| crystal | space group | system | method | remark | result | lab value |
|---|---|---|---|---|---|---|
| Al2O3 | R-3 | - | PET-OMAD-S+D3(BJ) (machine-learned potential) | - | average κ_L at room temperature 25.77 W/(m K); phonon thermal conductivity perpendicular to the c-axis at room temperature 28.66 W/(m K); c-axis component of the lattice thermal conductivity tensor at room temperature 20.00 W/(m K); isotopically pure lattice thermal conductivity κ_pure at room temperature, averaged over x, y and z 25.80 W/(m K) | Al2O3 (corundum, R-3c): thermal conductivity = 30 W/(m K) (in the basal plane, 298 K); Al2O3 (phase not stated): thermal conductivity = 36 W/(m K) (alumina); Al2O3 (α (sapphire), R-3c): thermal conductivity = 35 W/(m K) (single crystal, along c) |
| chalcopyrite MgSiP2 | - | - | PET-MAD-S 1.6 (machine-learned potential) | - | V/N 21 Å³ per atom | volume = 20.65 Å³/atom (diffraction) |
| ZrPd5 | Cmmm | - | mBEEF | - | ΔE_f -0.7 eV/atom | - |
| L12 VRh3 | - | - | MACE-MPA-0 (machine-learned potential) | - | V/N 14 Å³ per atom | volume = 13.66 Å³/atom (diffraction) |
| Li4CuNBrCl | Imm2 | ε_biax = -1% in the (010) plane | DFT-LDA | - | calculated band-gap energy 1.1 eV | - |
| MgHgZn2S4 | P3m1 | - | HSE06 hybrid DFT | - | calculated band-gap energy 2.0 eV | - |
| Al5P3Bi2 | R3m | - | DFT (PBEsol) | without LO-TO splitting | maximum zone-center phonon frequency (no LO-TO splitting) 423 cm-1 | - |
| L12 TiPd3 | - | ε_biax = +2% in the (001) plane | HSEsol | - | V/N 15 Å³ per atom | unstrained TiPd3 (Pm-3m): volume = 13.94 Å³/atom (diffraction) |
| YSnN2 | R-3m | - | r²SCAN+D3(BJ)-ATM | - | V/N 14 Å³ per atom | - |
| Ca2HfZrO6 | C2/m | - | DFT (PBEsol) | - | m_e* 0.73 m₀ | - |
| TiV2 | I4/mmm | - | PET-MAD-S 1.6 (machine-learned potential) | - | V/N 15 Å³ per atom | - |
| anti-NiAs-type NbN | - | uniaxial [1-100] strain of +0.75% | HISS | - | calculated band-gap energy 0.0 eV | unstrained NbN (δ, cubic, Fm-3m): band gap = 0 eV (a metal, no gap) |
| TiMoSi | P4/nmm | - | DFT-LDA | - | ΔE_f -0.5 eV/atom | - |
| W2CuAl5 | P4/mmm | - | PET-OMAD-S (machine-learned potential) | - | V/N 14 Å³ per atom | - |
| Rb4Na2PAs | P-6m2 | constrained to the K4Na2PAs lattice | HSE06 hybrid DFT | - | lowest Γ-point phonon frequency excluding acoustic modes (imaginary reported as negative) 53.12 cm-1 | - |
| Zr2V2CN3 | Cmmm | - | r2SCAN meta-GGA | - | mean density of states in a window of roughly ±0.2 eV centred on E_F 0.477 states/eV per atom | - |